Simulation summary

We ran GGA-PBE on Ba2ZrTiO6 [No. 38] (+2% equibiaxial strain in (100), other strain components zero) (remark: without LO-TO splitting) and found that its highest zone-center phonon is 670 cm-1. We ran LDA on KF [Fm-3m] (+0.8% biaxial strain in the (001) plane) (remark: without LO-TO splitting) and found that its highest zone-center phonon is 220 cm-1. Experiment gives unstrained KF (Fm-3m) a highest zone-centre phonon of 185.8 cm⁻¹. We ran PET-MAD-S 1.6 (machine-learned potential) on GaBP2 [No. 160] (remark: without LO-TO splitting) and found that its highest zone-center phonon is 717 cm-1. When Y4IrCuZn2 [No. 166] is calculated with PET-MAD-S 1.6 (machine-learned potential) (remark: without LO-TO splitting), the highest zone-center phonon is 176 cm-1.